Compound & Symmetry & Case & Functional & Remark & Result & experiment \\
\hline
trigonal Sc$_2$AlN$_3$ & P$\bar{3}$m1 & - & HSE06 & - & theoretical band gap 1.49 eV & - \\
ordered SnS$_{0.5}$Se$_{0.5}$ & - & nanosheet & PBE & - & E$_{vac}$ − E$_{VBM}$ 4.26 eV & - \\
vacancy-ordered double perovskite cesium platinum iodide & - & +2.4% (111) biaxial strain, out-of-plane dimension fixed & PBEsol & - & strain energy 3.295 meV per atom; average in-plane stress (σ$_{xx}$ + σ$_{yy}$)/2 (tensile > 0) 0.516 GPa & - \\
monoclinic ordered InP$_{0.5}$As$_{0.5}$ & Pm & +1% (001) biaxial strain, out-of-plane dimension fixed & GFN1-xTB (tight binding) & - & strain energy 2.279 meV per atom; average in-plane stress (σ$_{xx}$ + σ$_{yy}$)/2 (tensile > 0) 1.304 GPa & - \\
orthorhombic GeIn$_2$S$_2$Te$_2$ & Imm2 & - & SevenNet-l3i5 (machine-learned potential) & - & lowest optical-branch frequency at the BZ center (negative for an imaginary mode) -92.54 1/cm & - \\
cubic YbCs$_3$F$_6$ & Fm$\bar{3}$m & - & PBE & - & lowest optical-branch frequency at the BZ center (negative for an imaginary mode) -79.41 1/cm & - \\
Ge3Si5 & Cm & at 2 GPa & LDA & - & atomic volume 20.2 Å3/atom & - \\
trigonal SnZrHfS$_6$ & P3m1 & - & r²SCAN+D3(BJ) & - & atomic volume 22.6 Å3/atom & - \\
WMoTe4 & P-6m2 & - & GW (G₀W₀@PBE) & - & theoretical band gap 1.07 eV & - \\
orthorhombic GaNi$_2$As & Pmn2$_1$ & uniaxial strain ∥ [010]: +2% & PBE & - & DOS near E$_F$ (about ±0.2 eV) 0.387 states/eV per atom; strain energy 1.528 meV per atom; axial stress under uniaxial loading (tensile positive) 1.658 GPa & - \\
monoclinic ordered Si$_{0.5}$Sn$_{0.5}$ & C2/c & - & PBE & - & average Sn-site bond length (4 nearest neighbors) 2.736 angstrom & - \\
CuAu-ordered GaP$_{0.5}$As$_{0.5}$ & - & - & WC & - & theoretical band gap 0.69 eV & GaP0.5As0.5 (alloy, F-43m): band gap = 2.0 eV (300 K) \\
alpha-platinum dioxide & P$\bar{3}$m1 & +1.2% biaxial strain parallel to (0001) & PET-MAD-S 1.6+D3(BJ) (machine-learned potential) & - & strain energy 4.459 meV per atom; average in-plane stress (σ$_{xx}$ + σ$_{yy}$)/2 (tensile > 0) 5.231 GPa & - \\
orthorhombic PtRu$_2$Co$_3$Si$_3$ & Amm2 & at the lattice parameters of Pd$_3$Ru$_2$PtSi$_3$ & WC & - & net spin moment 0.51 μ_B/atom & - \\
delafossite CuLaO$_2$ & R$\bar{3}$m & - & PET-OMAD-S (machine-learned potential) & - & atomic volume 18.0 Å3/atom & volume = 18.10 Å³/atom (diffraction) \\
ordered In$_{0.5}$Ga$_{0.25}$Al$_{0.25}$N & P3m1, trigonal & +0.5% biaxial strain in the (11-20) plane & GFN1-xTB (tight binding) & - & strain energy 0.351 meV per atom; average in-plane stress (σ$_{xx}$ + σ$_{yy}$)/2 (tensile > 0) 0.751 GPa & - \\
hexagonal tin selenide & P6$_3$/mmc & - & SevenNet-0 (machine-learned potential) & doubtful: it includes the strain energy of another functional's geometry & heat of formation -0.40 eV per atom & SnSe (Pnma): formation enthalpy = -83.27 kJ/mol (298 K, Knudsen effusion mass spectrometry) \\
tin disulfide & - & nanosheet, biaxial strain ε$_∥$ = +2% & PBE & - & theoretical band gap 1.61 eV & - \\
orthorhombic ordered Sn$_{0.125}$Ge$_{0.875}$ & Pmm2 & - & GFN1-xTB (tight binding) & - & atomic volume 25.2 Å3/atom & - \\
tetragonal ZnNiLa$_2$Sb$_4$ & P$\bar{4}$m2 & -0.8% biaxial strain parallel to (110) & SevenNet-0 (machine-learned potential) & - & strain energy 0.940 meV per atom; average in-plane stress (σ$_{xx}$ + σ$_{yy}$)/2 (tensile > 0) -0.758 GPa & - \\
trigonal Cd$_4$SSe$_2$Te & P3m1 & -0.5% biaxial strain parallel to (0001) & PBE & - & strain energy 0.435 meV per atom; average in-plane stress (σ$_{xx}$ + σ$_{yy}$)/2 (tensile > 0) -0.380 GPa & - \\
ZrTiO4 & Cm & +1.2% biaxial strain in the (010) plane & PET-MAD-S 1.6 (machine-learned potential) & - & strain energy 3.326 meV per atom; average in-plane stress (σ$_{xx}$ + σ$_{yy}$)/2 (tensile > 0) 3.304 GPa & - \\
Hg3SSeTe & P3m1 & +1.6% biaxial strain in the (0001) plane, other dimensions held & PBE+D3(BJ) & - & theoretical band gap 0.00 eV & - \\
cubic ordered V$_3$Ge$_{0.5}$Si$_{0.5}$ & Pm$\bar{3}$ & - & AM05 & - & DOS near E$_F$ (about ±0.2 eV) 1.403 states/eV per atom & - \\